PET-OMAD-S (machine-learned potential) gives La2Al3In (Pmm2, no. 25) (+1% biaxial strain parallel to (001)) an atomic volume of 24.5 A^3/atom.

DFT (LDA) predicts that In4NAs3 (Amm2, no. 38) has an atomic volume of 23.9 A^3/atom.

DFT (PBEsol) predicts that TaCuAl10 (R-3, no. 148) (-1% uniaxial deformation along [0001]) has an atomic volume of 15.7 A^3/atom.

DFT (PBE) predicts that Fe2CoNi (P2/m, no. 10) has an atomic volume of 11.3 A^3/atom.

DFT (PBE) gives WMn3Co4P4 (Pm, no. 6) (+1.5% biaxial strain parallel to (100)) an atomic volume of 11.8 A^3/atom.

PET-OMat-S+D3(BJ) (machine-learned potential) gives W3MoSe4Te4 (Pmm2, no. 25) (-1% uniaxial deformation along [001]) an atomic volume of 22.4 A^3/atom.

PET-MAD-S 1.6 (machine-learned potential) predicts that BaSrF2Cl2 (Imma) (+0.75% uniaxial strain along [001]) has an atomic volume of 21.8 A^3/atom.

DFT (r2SCAN) predicts that orthorhombic Ba2In2O5 has an atomic volume of 17.0 A^3/atom. As measured, it has a volume of 16.97 Å³/atom (diffraction).

DFT (PBE) gives PbAs2Sb2O9 (I4/mmm, no. 139) an atomic volume of 15.4 A^3/atom.

WC predicts that SnGe (P63mc) has an atomic volume of 29.2 A^3/atom.

DFT (PBEsol) predicts that LuMnHg2 (P4/mmm) has an atomic volume of 20.1 A^3/atom.

PET-MAD-S 1.6 (machine-learned potential) predicts that Zn2BVAs4 (I-4, no. 82) has an atomic volume of 19.7 A^3/atom.

PBE+D4 gives CsK3 (Fm-3m, no. 225) an atomic volume of 83.8 A^3/atom.

DFT (PBE) gives Mo2N (R-3m, no. 166) (-2.25% biaxial strain parallel to (0001)) an atomic volume of 11.8 A^3/atom. In experiments on unstrained Mo2N (I41/amd), the volume is 11.76 Å³/atom (diffraction).

SevenNet-0 (machine-learned potential) predicts that Pb2ZrSnO6 (I4mm, no. 107) has an atomic volume of 14.6 A^3/atom.

PET-MAD-S 1.6 (machine-learned potential) predicts that YGaN2 (P4/mmm) has an atomic volume of 12.5 A^3/atom.

RPBE predicts that WPt3 (I4/mmm, no. 139) has an atomic volume of 15.7 A^3/atom.

DFT (PBE) predicts that InGaN2 (P4/mmm, no. 123) has an atomic volume of 11.8 A^3/atom.

ADP (force field) gives face-centered cubic Cu (under 9 GPa pressure) an atomic volume of 11.1 A^3/atom. Experimentally, Cu (Fm-3m) at ambient pressure has a volume of 11.81 Å³/atom (diffraction).

DFT (PBEsol) gives CdCuO2 (Pmc2_1, no. 26) an atomic volume of 12.7 A^3/atom.

PBE+D3(BJ) predicts that Ga8Se7S (P3m1, no. 156) (-3.6% biaxial strain parallel to (0001)) has an atomic volume of 22.8 A^3/atom.

PET-OMat-S (machine-learned potential) predicts that NaLiSe2 (P6_3/mmc, no. 194) has an atomic volume of 22.6 A^3/atom.

DFT (LDA) predicts that θ-Ni2Si (P63/mmc) has an atomic volume of 10.3 A^3/atom. In experiments on Ni2Si (P63/mmc), the volume is 10.22 Å³/atom (diffraction).

DFT (PBEsol) gives HfWTi3C5 (R3m, no. 160) (-1.5% biaxial strain parallel to (0001)) an atomic volume of 10.2 A^3/atom.